Computed values

optB88-vdW gives HfZr2PtAu2Al3 (Amm2) (-4.5% biaxial strain in the (001) plane) a volume of 17.5 Å³ per atom.
HSE06 predicts that Ga4Al3Sb4As3 (Imm2) has a volume of 26.4 Å³ per atom.
In the lab, unstrained Np3Se4 (I-43d) shows a volume of 24.56 Å³/atom (diffraction). PBEsol gives cubic Np3Se4 (I-43d, No. 220) (uniaxial strain ε = +2.4% along [001]) a volume of 22.6 Å³ per atom.
PET-OMat-S (machine-learned potential) gives tetragonal Nb5CrMn4 (P4/mmm, No. 123) a volume of 14.6 Å³ per atom.
rev-vdW-DF2 gives trigonal HfNbPtS6 (P3m1, No. 156) (uniaxial strain ε = -1% along [11-20]) a volume of 19.9 Å³ per atom.
PET-OMAD-S (machine-learned potential) gives tetragonal NbRu5Al4 (P4/mmm, No. 123) (under 1.5 GPa) a volume of 13.6 Å³ per atom.
BEEF-vdW gives tetragonal TiNi4Cd3 (I4/mmm, No. 139) a volume of 15.1 Å³ per atom.
SevenNet-l3i5 (machine-learned potential) gives rhombohedral NaLi2WF6 (R-3, No. 148) a volume of 13.0 Å³ per atom.
PET-OMat-S (machine-learned potential) gives orthorhombic Hf2VNiSi4 (Pmm2, No. 25) (remark: doubtful: it relaxed to a cell whose proportions differ from the given one's by over 8%) a volume of 15.0 Å³ per atom.
PBEsol predicts that tetragonal FePdCu2 (I-4m2, No. 119) (parallel spins) has a volume of 12.3 Å³ per atom.
r²SCAN predicts that HfTaNbWC4 (Cm) has a volume of 11.2 Å³ per atom.
PBEsol predicts that tetragonal URuAl5 (P4/mmm, No. 123) (remark: not the ground state) has a volume of 17.7 Å³ per atom.
r2SCAN+D3(BJ) predicts that orthorhombic AuS2Cl (C222_1, No. 20) has a volume of 24.2 Å³ per atom.
r²SCAN predicts that rhombohedral Ga3Al2N4P (R3m, No. 160) (under 3 GPa) has a volume of 12.3 Å³ per atom.
rMS-RPBEl predicts that tetragonal WTa5Ag2 (P-4m2, No. 115) has a volume of 17.3 Å³ per atom.
HSE06 gives Ti2Mo8AlNi (P-1) a volume of 15.1 Å³ per atom.
When MgWO4 (P2/c) is measured, the volume is 11.00 Å³/atom (diffraction). PET-OMAD-S+D3(BJ) (machine-learned potential) gives monoclinic MgWO4 a volume of 10.8 Å³ per atom.
HSE12s predicts that BaZnSb2 (P4/nmm) (+1.6% biaxial strain in the (001) plane) has a volume of 31.0 Å³ per atom.
r²SCAN gives trigonal Sr5PbSe6 (P-31m, No. 162) a volume of 31.1 Å³ per atom.
LDA predicts that Co2AuSn (P4/mmm) (-1% biaxial strain in the (100) plane) has a volume of 13.5 Å³ per atom.
In experiments on BaRuO3 (R-3m), the volume is 13.78 Å³/atom (diffraction). PBEsol gives 9R-BaRuO3 a volume of 13.4 Å³ per atom.
r²SCAN gives NbCo3Al2 (P4/mmm) a volume of 12.1 Å³ per atom.
MACE-MPA-0 (machine-learned potential) predicts that tetragonal FePt3Pd12 (P4/mmm, No. 123) has a volume of 15.2 Å³ per atom.
LDA predicts that orthorhombic ZrRhPdCu (Pmmm, No. 47) has a volume of 14.4 Å³ per atom.